DFT results

Crystal  Symmetry  Case  Functional  Remark  Result  experiment
Pd3Al2  I4/mmm  -  PBEsol  -  compression modulus 173 GPa  -
Al3P2As  P3m1  -  GFN1-xTB (tight binding)  -  lowest Γ-point phonon frequency excluding acoustic modes (imaginary reported as negative) 60.50 cm^-1  -
HfRuIrTl  F-43m  -  WC  -  ΔHf -0.30 eV atom⁻¹  -
HfNbRuZn  I4/mmm  +1.12% [001]/[110] shear strain  r2SCAN+SOC  -  DOS within ~0.2 eV of EF 0.693 states/eV per atom; energy relative to the unstrained structure 0.386 meV atom⁻¹; shear stress 0.683 GPa  -
CaReF6  R-3  (11-20) plane strained biaxially by +1%  PBEsol  -  unit-cell edge length a 5.921 angstrom; unit-cell edge length c 14.66 angstrom; calculated density 3.830 g/cc; average nearest-neighbor distance 1.990 angstrom; minimum distance from Re to its nearest neighbors 1.953 angstrom; longest Re–X distance (X = first-shell neighbor) 1.956 angstrom  -
Ga4PAs2Sb  R3m  -  GFN1-xTB (tight binding)  -  Voigt–Reuss–Hill shear modulus 23.57 GPa; E_VRH 62.41 GPa; second-order elastic constant C11 91.02 GPa; second-order elastic constant C12 49.46 GPa; second-order elastic constant C13 33.89 GPa; second-order elastic constant C33 114.4 GPa  -
In3NPAs  P3m1  P = 4 GPa  HSEsol  -  DOS within ~0.2 eV of EF 0.077 states/eV per atom  -
RbAuClF2  C2/m  -  r2SCAN  doubtful  hole effective mass (harmonic mean over directions) 2.592 m0  -
Hf3P4  R-3m  -  HISS  -  theoretical band gap 0.00 eV  -
FeCu2Ga4  I4/mmm  in the unit cell of FeCu2Al4  PBEsol  without LO-TO splitting  maximum zone-center phonon frequency (no LO-TO splitting) 291 cm^-1  -
ZrNi5As  P4/mmm  -  PET-OMat-S (machine-learned potential)  -  compression modulus 162 GPa  -
HfV3C2N2  Pmmm  -  PBEsol  -  Debye temperature derived from elastic moduli 723.1 K  -
W3Ti  Ama2  -  r2SCAN  -  bulk resistivity at room temperature 87.5 μΩ cm  -
ordered In0.5Ga0.5N  P-4m2  P = 20 GPa  PBEsol  -  theoretical direct gap Eg,dir 0.664 eV  In0.5Ga0.5N (alloy, wurtzite, P63mc): band gap = 1.75 eV (film, 295 K, optical absorption)
Zr4CN  Cmmm  +2% biaxial strain in the (010) plane, other dimensions held  r2SCAN  -  average nearest-neighbor distance 2.310 angstrom; minimum distance from Zr to its nearest neighbors 2.289 angstrom; longest Zr–X distance (X = first-shell neighbor) 2.341 angstrom  -
Hg3SeTe2  P-4m2  in the unit cell of Cd3SeTe2  PBEsol  -  theoretical band gap 0.00 eV  -
Hf2Zr2CN3  P4mm  -  optB88-vdW  -  ΔHf -1.92 eV atom⁻¹  -
Be2SnGeP4  I-4  -1.5% biaxial strain in the (001) plane, other dimensions held  r2SCAN  -  lowest Γ-point phonon frequency excluding acoustic modes (imaginary reported as negative) 119.9 cm^-1  -
AuRhS2  R-3m  -  r2SCAN-L  -  average volume per atom 19.3 Å^3/atom  -
SnSe2  Pbcn  -  PBEsol  -  lowest Γ-point phonon frequency excluding acoustic modes (imaginary reported as negative) -31.94 cm^-1  -
TiMoAu  P4/nmm  -  LDA  -  DOS within ~0.2 eV of EF 0.530 states/eV per atom  -
Ba2PdCuAl6  R-3m  -  PBEsol  -  compression modulus 64 GPa  -
ScInZr2C4  Cmmm  -  HISS  -  average volume per atom 13.0 Å^3/atom  -
MgPdCuGa  F-43m  -  HSE12s  -  second-order elastic constant C44 66.33 GPa; Poisson's ratio (Hill) 0.339  -